When HgIBr (space group No. 36) is calculated with r2SCAN+rVV10, the mean atomic volume is 35.5 Å3/atom. We ran r2SCAN+rVV10 on K₂GeSe₃ (space group No. 2) and found that its mean atomic volume is 30.8 Å3/atom. We ran r2SCAN meta-GGA on Ta3Co2Ge3C (space group P63/mcm) and found that its mean atomic volume is 13.4 Å3/atom. When LiMnF₄ (lithium manganese fluoride) (space group No. 14) is calculated with r2SCAN meta-GGA, the mean atomic volume is 10.9 Å3/atom. We ran r2SCAN meta-GGA on FrRaBiThO6 (space group P42/mmc) and found that its mean atomic volume is 17.5 Å3/atom. Experiment gives RbGeBr3 (Pna21) a volume of 34.80 Å³/atom (diffraction). We ran r2SCAN+rVV10 on RbGeBr3 (space group Pna21) and found that its mean atomic volume is 33.9 Å3/atom. When GeAs2Te4 (space group C2/m) is calculated with vdW-DF3-opt2, the mean atomic volume is 28.5 Å3/atom. When Rb₂LiInF₆ (rubidium lithium indium fluoride) (space group No. 15) (NM calculation) is calculated with r2SCAN meta-GGA, the mean atomic volume is 19.5 Å3/atom. When Zr₃N₃SCl (space group No. 166) is calculated with r2SCAN+rVV10, the mean atomic volume is 15.5 Å3/atom. We ran vdW-DF3-opt2 on RbNaO (rubidium sodium oxide) (space group No. 166) and found that its mean atomic volume is 21.0 Å3/atom. We ran r2SCAN meta-GGA on Mg₂NbB₆ (magnesium niobium boride) (space group No. 191) (NM calculation) and found that its mean atomic volume is 9.5 Å3/atom. We ran r2SCAN meta-GGA on Y₂Mn₃Ru intermetallic (space group No. 166) and found that its mean atomic volume is 18.7 Å3/atom. When CuMnFeTe3 (space group Cc) is calculated with r2SCAN meta-GGA, the mean atomic volume is 28.0 Å3/atom. When RuS2Br6 (space group C2/c) is calculated with r2SCAN+rVV10, the mean atomic volume is 29.2 Å3/atom. When Tl₂SiS₃ (space group No. 2) is calculated with r2SCAN+rVV10, the mean atomic volume is 27.8 Å3/atom. We ran r2SCAN meta-GGA on LaLu4N5 (space group R-3m) and found that its mean atomic volume is 14.2 Å3/atom.